Simulation summary

Calculations on Fe3Ir8 [C2/m] with r²SCAN yield a 3d orbital population per Fe atom (occupied states) of 6.5, a normalized first moment of the occupied Fe 3d projected density of states about EF of -3.47 eV, a 5d orbital population per Ir atom (occupied states) of 7.9 and a normalized first moment of the occupied Ir 5d projected density of states about EF of -3.72 eV.
Calculations on tetragonal ErMn₁₂ [No. 119] with r²SCAN yield a V/N of 16 Å³/atom. As measured, ErMn12 (I4/mmm) has a volume of 13.30 Å³/atom (diffraction).
Calculations on CsNiCoCl6 [P312] with HSE06 yield a computed band-gap energy of 3.2 eV.
Calculations on orthorhombic PrScS₃ [No. 62] with r²SCAN yield a V/N of 23 Å³/atom.
With r²SCAN, we obtain for orthorhombic Y₃AsO₆ [No. 36] an effective mass of holes in the c direction of 1.2 m0, a hole effective mass along the b axis of 14 m0 and an a-axis hole effective mass of 16 m0.
With r²SCAN, we obtain for hexagonal Sr₂Ru₁₂P₇ [No. 174] a mean Sr Bader volume of 15.3 Å^3, a mean Ru Bader volume of 15.0 Å^3 and a mean P Bader volume of 13.6 Å^3.
Calculations on monoclinic UIBr₃ [No. 12] with r2SCAN+rVV10 yield an electron effective mass m* (in-plane) of 4.4 m0, an electron density-of-states effective mass of 5.2 m0, a Nc at 300 K of 3e+20 cm⁻³, an energy of the next same-spin conduction band above the lowest conduction band of 0.11 eV, a mh of 15 m0 and an in-plane hole effective mass of 10 m0.
With r²SCAN, we obtain for hexagonal Y₂CoSi₃ [No. 191] a computed band-gap energy of 0.0 eV.
With r2SCAN+rVV10, we obtain for orthorhombic BaPtBiAs [No. 63] a PDOS(EF) of barium 5d orbitals per eV per atom of Ba of 0.18, a PDOS(EF) of platinum 5d orbitals per eV per atom of Pt of 0.26, a PDOS(EF) of bismuth 6s orbitals per eV per atom of Bi of 0.020, a PDOS(EF) of bismuth 6p orbitals per eV per atom of Bi of 0.36, a PDOS(EF) of arsenic 4s orbitals per eV per atom of As of 0.058 and a PDOS(EF) of arsenic 4p orbitals per eV per atom of As of 0.30.
Calculations on monoclinic BaBi₂Mo₄O₁₆ [No. 15] with r²SCAN yield an E_form of -2.1 eV per atom.
With r²SCAN, we obtain for Mg2Pd2Si3 [C2/m] a bare intraband plasma frequency ħω_p of 5.61 eV, a minimum principal-axis bare plasma energy ħω_p,min of 5.35 eV, a lowest plasmon excitation energy of 17.46 eV, a localized surface plasmon resonance quality factor −ε1/ε2 at 633 nm of 0.00, an opaque-surface solar absorptance α_sol of 39 % and a visible light transmittance of a 10 nm film of 22 %.
Calculations on orthorhombic YRhSb [No. 62] with r²SCAN yield a shear modulus μ of 45.6 GPa, a Young's modulus E of 121 GPa, a lateral contraction ratio ν of 0.33, a density ρ of 8.19 g/cm^3, a bulk modulus of 118 GPa and a universal anisotropy index A^U of 0.40.
Calculations on rhombohedral silver tantalate [No. 167] with r²SCAN yield a shear modulus μ of 81.4 GPa, a Young's modulus E of 214 GPa, a lateral contraction ratio ν of 0.32, a density ρ of 9.23 g/cm^3, a bulk modulus of 194 GPa and a universal anisotropy index A^U of 0.54. As measured, AgTaO3 (perovskite type) has a density of 9.244 g/cm³ (X-ray cell volume).
Calculations on CsCr(SO4)2 [P-3] with r2SCAN+U yield a Curie temperature of 3.1 K, a mean-field transition temperature TMF of 6.4 K, a Curie–Weiss θ of 6.4 K and an energy span of the magnon dispersion of 1.6 meV.
Calculations on rhombohedral TeSe₂O₆ [No. 146] with r2SCAN shifted to the HSE06 gap+SOC yield a computed absorption onset relative to the band gap of 0.04 eV, a threshold energy for direct absorption of 10 per micrometer of 2.81 eV, a linear absorption coefficient (direct transitions, 589 nm) of 2.0 per μm and a limiting efficiency of a 0.5-micrometre-thick solar cell based on the direct absorption spectrum of 21.2 %.
Calculations on monoclinic La₄PtS₇ [No. 12] with r²SCAN yield a V/N of 25 Å³/atom.